Calculated properties

GW (G0W0 from PBE) run on CO2 (P42/mnm, #136) finished: calculated min. direct gap = 10.97 eV
HISS run on Al6MnSi2 (P-62m, #189) (remark: without LO-TO splitting) finished: highest Γ-point phonon frequency = 371 1/cm
DFT-PBEsol run on AlRhRu2 (P4/mmm, #123) finished: C13 = 209.4 GPa, C33 = 378.3 GPa, C44 = 143.4 GPa, ν (Hill average) = 0.344, polycrystalline longitudinal sound velocity = 6.115 km s⁻¹, polycrystalline shear wave velocity = 2.983 km s⁻¹
DFT-PBEsol run on CsF6HgIn (P312, #149) (remark: doubtful: two programs disagree under PBEsol) finished: direction-averaged hole mass m_h (harmonic mean) = 7.702 m0
hybrid DFT (HSE06) run on NiSi (Pmmn, #59) finished: D(E) averaged from about 0.2 eV below to about 0.2 eV above E_F = 0.186 states/eV per atom, average band velocity magnitude at E_F = 8.411 10⁵ m/s
DFT-PBEsol run on EuGe3Pt (I4mm, #107) (remark: doubtful: the average over energy may be far from the value at the Fermi level itself, and can even change the other way) finished: D(E) averaged from about 0.2 eV below to about 0.2 eV above E_F = 0.787 states/eV per atom, spin polarization near the Fermi level = 59.05 %
r2SCAN+rVV10 run on NiAu8In5 (Amm2) finished: calculated VBM–CBM gap = 0.00 eV
DFT-PBEsol run on BaAu2SnSeO3 (P1) (remark: doubtful) finished: direction-averaged hole mass m_h (harmonic mean) = 1.353 m0
HSEsol run on F6Rb2Ru (P-3m1, #164) finished: maximum atom-resolved spin moment = 1.647 μ_B
vdW-DF-cx run on Ba3N3V (Cmcm, #63), constrained to the Sr3VN3 lattice finished: D(E) averaged from about 0.4 eV below to about 0.4 eV above E_F = 0.232 states/eV per atom
DFT-PBEsol run on Bi4Sb3Se (Pm, #6) finished: Debye temperature from elastic constants = 135.2 K
LAK run on BaO3V (Pm-3m, #221) finished: D(E) averaged from about 0.2 eV below to about 0.2 eV above E_F = 0.298 states/eV per atom, spin polarization near the Fermi level = 99.87 %
WC run on HLiTe (Pmc21, #26) finished: direction-averaged hole mass m_h (harmonic mean) = 0.573 m0
PET-OMat-S (machine-learned potential) run on CuIn2Ni2 (P3m1, #156) finished: modulus of rigidity (Hill average) = 29.87 GPa, aggregate Young's modulus Y (VRH) = 81.71 GPa, C11 = 144.7 GPa, C12 = 102.2 GPa, C13 = 57.49 GPa, C33 = 202.0 GPa
r2SCAN+D3(BJ) run on W2VSnS8 (Imm2), -1.5% biaxial strain in the (010) plane finished: calculated VBM–CBM gap = 0.00 eV
DFT (r2SCAN) run on B2Cu2SSe3 (P1, #1), C2 site ordering, fraction of unlike pairs = 50% finished: volume = 16.1 Å3/atom
DFT (LDA) run on GaAl7N2As6 (Pm) (remark: doubtful: it includes the strain energy of another functional's geometry) finished: E_form = -0.54 eV/atom
DFT (LDA) run on TaPt2S3Se3 (P3m1) (remark: doubtful: it includes the strain energy of another functional's geometry) finished: E_form = -0.60 eV/atom
hybrid DFT (HSE06) run on HfMo2Si4Zr3 (Immm, #71) (remark: doubtful: it includes the strain energy of another functional's geometry) finished: E − E(Amm2 ordering) = 0.219 meV/atom
EAM (force field) run on Al5TaTi4 (P4/mmm, #123), (001) plane strained biaxially by -0.8% (remark: doubtful: it relaxed to a cell whose proportions differ from the given one's by over 8%) finished: strain energy per atom = 0.869 meV/atom, mean biaxial stress (tension positive) = -1.008 GPa
hybrid DFT (HSE06) run on BaAl2PbO6 (R-3) finished: volume = 14.7 Å3/atom
DFT-PBEsol run on AlCoU (P-62m, #189), +2.25% (0001) biaxial strain, out-of-plane dimension fixed finished: D(E) averaged from about 0.2 eV below to about 0.2 eV above E_F = 1.547 states/eV per atom, spin polarization near the Fermi level = 51.66 %, maximum atom-resolved spin moment = 1.120 μ_B, strain energy per atom = 14.07 meV/atom, mean biaxial stress (tension positive) = 5.734 GPa
WC run on BaBiO3 (Pm-3m), at 2 GPa finished: volume = 16.6 Å3/atom [experiment: BaBiO3 (C2/m) at ambient pressure: volume = 16.51 Å³/atom (diffraction)]
PET-OMat-S (machine-learned potential) run on AsCaCuF (P4/nmm, #129), uniaxial strain ∥ [100]: -0.5% finished: volume = 16.6 Å3/atom
DFT (LDA) run on Ti4Mn3Pd (P4/mmm), +1.6% uniaxial strain along [110] finished: D(E) averaged from about 0.2 eV below to about 0.2 eV above E_F = 0.751 states/eV per atom, spin polarization near the Fermi level = -21.42 %, maximum atom-resolved spin moment = 0.339 μ_B
DFT-PBEsol run on CaMn2P2 (I4/mmm, #139), AFM stacking of FM (100) layers finished: volume = 14.3 Å3/atom
rSCAN run on AuNiSn6 (R-3, #148) (remark: doubtful: it includes the strain energy of another functional's geometry) finished: E_form = 0.01 eV/atom
r2SCAN+D3(BJ) run on VHf2Pt2S10 (P-3m1) finished: magnetization M = 0.07 Bohr magnetons per atom
PET-OMat-S (machine-learned potential) run on Co3AsO8 (R-3m) finished: volume = 10.6 Å3/atom
hybrid DFT (HSE06) run on Al2AsGa2Sb3 (C2, #5) finished: calculated VBM–CBM gap = 1.30 eV
DFT (r2SCAN) run on hcp Mo finished: D(E) averaged from about 0.2 eV below to about 0.2 eV above E_F = 1.162 states/eV per atom, average band velocity magnitude at E_F = 5.445 10⁵ m/s, total energy with respect to the body-centered cubic phase = 495.6 meV/atom
HSE12s run on Pd4RhZn5 (P4/mmm, #123), uniaxial strain ∥ [001]: +3% finished: D(E) averaged from about 0.2 eV below to about 0.2 eV above E_F = 0.237 states/eV per atom